Simulation summary

At the DFT (PBE) level, scheelite calcium wolframate shows a unit-cell edge length a of 5.296 Å, a unit-cell edge length c of 11.49 Å, a density of 5.934 g cm⁻³, an average distance from each atom to its closest neighbor of 1.910 Å, a shortest bond length from O to its first coordination sphere of 1.799 Å and a maximum first-shell bond length around oxygen of 1.799 Å. Experiment gives CaWO4 (I41/a) a = 5.25, c = 11.39 Å (scheelite) and a density of 6.1 g/cm³ (scheelite, single crystal).

At the PBE+D3(BJ) level, gamma-gallium monoselenide in R3m, no. 160 shows a unit-cell edge length a of 3.780 Å, a unit-cell edge length c of 23.80 Å, a density of 5.032 g cm⁻³, an average distance from each atom to its closest neighbor of 2.467 Å, a shortest bond length from Se to its first coordination sphere of 2.482 Å and a maximum first-shell bond length around selenium of 2.483 Å. As measured, it has a = 3.755, c = 23.92 Å (3-layer polytype). As measured, GaSe (hexagonal (lamellar)) has a density of 5.01 g/cm³.

At the DFT (PBEsol) level, trigonal InAl₂As₂P in P3m1, no. 156 shows a unit-cell edge length a of 4.047 Å, a unit-cell edge length c of 20.03 Å, a density of 4.087 g cm⁻³ and an average distance from each atom to its closest neighbor of 2.457 Å.

According to PBE+U, monoclinic Ca₃HoMn₄O₁₂ in Pm, no. 6 has a unit-cell edge length a of 5.327 Å, a unit cell dimension b of 7.563 Å, a unit-cell edge length c of 5.461 Å and a conventional-cell β of 90.30 °.

At the DFT (PBE) level, β-zinc pyrovanadate shows a unit-cell edge length a of 7.081 Å, a unit cell dimension b of 8.446 Å, a unit-cell edge length c of 5.085 Å, a density of 3.987 g cm⁻³, an average distance from each atom to its closest neighbor of 1.768 Å and a conventional-cell β of 109.3 °.

At the DFT (PBEsol) level, KTi2CP in P4mm (-1.5% biaxial strain in the (110) plane) shows a unit-cell edge length a of 4.011 Å, a unit-cell edge length c of 6.513 Å, a density of 2.819 g cm⁻³, an average distance from each atom to its closest neighbor of 2.293 Å, a shortest bond length from C to its first coordination sphere of 2.072 Å and a maximum first-shell bond length around carbon of 2.072 Å.

At the DFT (PBEsol) level, a 2D form of indium(II) sulfide (InS) shows a unit-cell edge length a of 3.832 Å, an average distance from each atom to its closest neighbor of 2.514 Å, an out-of-plane distance between the outermost atoms of 5.155 Å, a shortest bond length from S to its first coordination sphere of 2.514 Å and a maximum first-shell bond length around sulfur of 2.514 Å.

According to r2SCAN meta-GGA, Ag2I3 in R-3c has a unit-cell edge length a of 7.409 Å, a unit-cell edge length c of 20.37 Å, a density of 6.138 g cm⁻³, an average distance from each atom to its closest neighbor of 2.970 Å, a shortest bond length from Ag to its first coordination sphere of 2.970 Å and a maximum first-shell bond length around silver of 2.998 Å.

According to r2SCAN meta-GGA, monoclinic HfTi₃Si₄ in Pm, no. 6 (-1% equibiaxial strain in (001)) has a unit-cell edge length a of 5.009 Å, a unit cell dimension b of 3.630 Å, a unit-cell edge length c of 6.671 Å, a density of 5.948 g cm⁻³, an average distance from each atom to its closest neighbor of 2.485 Å and a shortest bond length from Ti to its first coordination sphere of 2.553 Å.

According to DFT (PBEsol), ZrGeO4 in Cmmm has a unit-cell edge length a of 6.537 Å, a unit cell dimension b of 6.678 Å, a unit-cell edge length c of 3.060 Å, a density of 5.664 g cm⁻³, an average distance from each atom to its closest neighbor of 1.942 Å and a shortest bond length from O to its first coordination sphere of 1.891 Å.

According to rev-vdW-DF2, orthorhombic Mo₂S₃Te in Pmn2₁, no. 31 has a unit-cell edge length a of 3.252 Å, a unit cell dimension b of 13.14 Å, a unit-cell edge length c of 5.593 Å, a density of 5.774 g cm⁻³ and an average distance from each atom to its closest neighbor of 2.461 Å.

At the DFT (PBE) level, cubic V₆Pt₇Ga₈Al₈ in Fm3̄m, no. 225 shows a unit-cell edge length a of 12.19 Å.

According to DFT (PBE), tetragonal HfZrGe₂O₈ in I4̄, no. 82 has a unit-cell edge length a of 4.911 Å, a unit-cell edge length c of 10.65 Å, a density of 7.021 g cm⁻³ and an average distance from each atom to its closest neighbor of 1.862 Å.

At the DFT (PBE) level, rock-salt germanium(II) telluride shows a unit-cell edge length a of 6.013 Å, a density of 6.116 g cm⁻³, an average distance from each atom to its closest neighbor of 3.007 Å and a shortest interatomic distance involving Ge of 3.007 Å. When GeTe (Fm-3m) is measured, a = 6.02 Å (cubic) and the density is 6.16 g/cm³ (cubic, 298 K).

According to DFT (PBE), monoclinic CoAu₂Cu₃ in P2/m, no. 10 has a unit-cell edge length a of 4.609 Å, a unit cell dimension b of 2.727 Å, a unit-cell edge length c of 6.734 Å, a density of 12.78 g cm⁻³, an average distance from each atom to its closest neighbor of 2.610 Å and a conventional-cell β of 99.00 °.

At the DFT (PBE) level, orthorhombic Nd₃FeP₂ in Pnma, no. 62 shows a unit-cell edge length a of 11.40 Å, a unit cell dimension b of 4.098 Å and a unit-cell edge length c of 11.47 Å.

At the r2SCAN meta-GGA level, monoclinic In₄SiO₈ in C2/m, no. 12 (external pressure of 1.5 GPa) shows a unit-cell edge length a of 13.01 Å, a unit cell dimension b of 3.170 Å, a unit-cell edge length c of 10.05 Å, a density of 6.183 g cm⁻³, an average distance from each atom to its closest neighbor of 1.961 Å and a shortest bond length from Si to its first coordination sphere of 1.692 Å.

According to PBE+U, hexagonal Cd₄Cr₂O₇ in P6₃/mmc, no. 194 has a unit-cell edge length a of 3.433 Å and a unit-cell edge length c of 36.59 Å.

At the DFT (PBE) level, trigonal HfV₂C₂Si in P3m1, no. 156 (-1.2% equibiaxial strain in (0001)) shows a unit-cell edge length a of 3.063 Å, a unit-cell edge length c of 8.887 Å, a density of 7.647 g cm⁻³, an average distance from each atom to its closest neighbor of 2.184 Å, a shortest bond length from C to its first coordination sphere of 2.011 Å and a maximum first-shell bond length around carbon of 2.196 Å.

At the r2SCAN meta-GGA level, a sheet of TiSSe (+2.4% uniaxial strain in its plane, at right angles to a shortest lattice vector) shows a unit-cell edge length a of 3.472 Å, a unit cell dimension b of 6.191 Å, an average distance from each atom to its closest neighbor of 2.464 Å, an out-of-plane distance between the outermost atoms of 3.067 Å, a shortest bond length from Se to its first coordination sphere of 2.571 Å and a maximum first-shell bond length around selenium of 2.581 Å.

According to DFT-LDA, orthorhombic WTeO₃Se₃ in Cmm2, no. 35 (external pressure of 4 GPa) has a unit-cell edge length a of 7.653 Å, a unit cell dimension b of 7.512 Å, a unit-cell edge length c of 5.905 Å, a density of 5.834 g cm⁻³, an average distance from each atom to its closest neighbor of 2.077 Å and a shortest bond length from W to its first coordination sphere of 1.731 Å.

According to DFT (PBEsol), Ag2P2S3Te3 in Cm has a unit-cell edge length a of 11.22 Å, a unit cell dimension b of 7.533 Å, a unit-cell edge length c of 6.423 Å, a density of 5.328 g cm⁻³, an average distance from each atom to its closest neighbor of 2.300 Å and a conventional-cell β of 119.7 °.

According to DFT (PBE), tetragonal CoAgAl in I4mm, no. 107 ([001] axis strained uniaxially by +0.8%) has a unit-cell edge length a of 2.913 Å, a unit-cell edge length c of 9.911 Å, a density of 7.650 g cm⁻³, an average distance from each atom to its closest neighbor of 2.519 Å, a shortest bond length from Al to its first coordination sphere of 2.397 Å and a maximum first-shell bond length around aluminum of 2.397 Å.

At the DFT (PBEsol) level, tetragonal La₂Sc₂SnSi in I4mm, no. 107 shows a unit-cell edge length a of 4.398 Å, a unit-cell edge length c of 16.31 Å, a density of 5.416 g cm⁻³, an average distance from each atom to its closest neighbor of 3.011 Å, a shortest bond length from Sn to its first coordination sphere of 3.041 Å and a maximum first-shell bond length around tin of 3.369 Å.